## BiSeBr in Pnma
HSE06+D3 results
volume per atom: 28 Å3/atom

## NaVN$_{2}$ (sodium vanadium nitride) in I$\bar{4}$2d
DFT-PBE results
ρ: 3.06 g/cc
formation energy with respect to competing phases: -119 meV atom⁻¹
atomisation energy per atom: 4.98 eV atom⁻¹

## Ba2Cd in I4/mmm
r2SCAN+rVV10 results
magnetic moment: 0.0 μ_B/atom

## Cs$_{2}$Pd$_{3}$Se$_{4}$ (cesium palladium selenide) in Fmmm
r2SCAN+rVV10 results
exothermicity of the O$_{2}$ uptake reaction: 2.95 eV per molecule
O$_{2}$ uptake by weight in the first reaction step: 7.1 %

## Ca5B3CN5 in I4mm
r2SCAN+rVV10 results
ρ: 2.63 g/cc
atomisation energy per atom: 5.61 eV atom⁻¹
expt.: Ca5B3CN5 (cubic): density = 2.5827 g/cm³ (X-ray density)

## Li3AuO3 in P42/mnm
DD-r2SCANH with spin-orbit coupling results
calculated band-gap energy: 4.6 eV

## MgBeSi$_{2}$N$_{4}$ in Pc
DFT-r2SCAN results
remark: without LO-TO splitting
highest Γ-point phonon frequency: 968 cm^-1

## LiMnO2 in Pmmn
DFT-HSE06 results
heat of formation: -2.0 eV atom⁻¹
expt.: formation enthalpy = -839.4 kJ/mol (powder, 300 K)

## Ce-Pd-Sn compound CePdSn in Pnma
DFT-r2SCAN results
heat of formation: -0.9 eV atom⁻¹

## EuCd$_{2}$Sb$_{2}$ (europium cadmium antimonide) in P$\bar{3}$m1
DFT-r2SCAN results
ρ: 6.89 g/cc
formation energy with respect to competing phases: -57 meV atom⁻¹
atomisation energy per atom: 2.52 eV atom⁻¹
D(E$_{F}$): 0.06 per eV per atom

## Na3AgFe2O6 in P-3m1
r2SCAN+U results
remark: the magnetic order is undecided
maximum magnetic moment on an individual atom: 4.04 μ_B
magnetization: 0.18 T
ferromagnetic stabilization energy relative to the lowest competing magnetic order: -1 meV per magnetic atom

## LiCaN (lithium calcium nitride) in Pnma
DFT-r2SCAN results
ρ: 2.39 g/cc
formation energy with respect to competing phases: -37 meV atom⁻¹
atomisation energy per atom: 3.59 eV atom⁻¹

## KOH·4H2O in P21/c
r2SCAN+rVV10 results
heat of formation: -1.2 eV atom⁻¹

## Li$_{2}$MnF$_{4}$ (lithium manganese fluoride) in C2/m, ion: Li, by: vacancy, directions: 1
a learned potential (on structures that it relaxed and DFT didn't) results
E$_{m}$ for Li vacancy migration (ML potential): 0.14 eV

## Rb$_{2}$Pb$_{2}$O$_{3}$ (rubidium lead oxide) in I2$_{1}$3
r2SCAN+rVV10 results
B$_{0}$: 26 GPa

## Ba$_{2}$Sr$_{2}$Hg$_{3}$O$_{7}$ (barium strontium mercury oxide) in R$\bar{3}$m
DFT-r2SCAN results
B$_{0}$: 61 GPa

## KCuNiF$_{6}$ (potassium copper nickel fluoride) in P4$_{2}$/mmc
r2SCAN+U results
volume per atom: 13 Å3/atom

## FeCrF$_{7}$ (iron chromium fluoride) in Imma
r2SCAN+U results
volume per atom: 14 Å3/atom

## SrAuSi$_{3}$ (strontium gold silicide) in I4mm
DFT-PBE results
heat of formation: -0.4 eV atom⁻¹

## SrBiO$_{2}$I in C2/m
r2SCAN+rVV10 results
magnetic moment: 0.0 μ_B/atom

## Tl$_{3}$NbSe$_{4}$ (thallium niobium selenide) in I$\bar{4}$3m
r2SCAN+rVV10 results
ρ: 6.99 g/cc
formation energy with respect to competing phases: -44 meV atom⁻¹
atomisation energy per atom: 3.76 eV atom⁻¹

## LiCuHgBr$_{4}$ (lithium copper mercury bromide) in I$\bar{4}$
DFT-r2SCAN results
ρ: 4.91 g/cc
formation energy with respect to competing phases: 15 meV atom⁻¹
atomisation energy per atom: 2.43 eV atom⁻¹

## FePO$_{4}$ in P1
DFT-HSE06 results
calculated band-gap energy: 4.3 eV

## Pb(SeO$_{3}$)$_{2}$ in P2$_{1}$/c
DFT-HSE06 results
calculated band-gap energy: 2.7 eV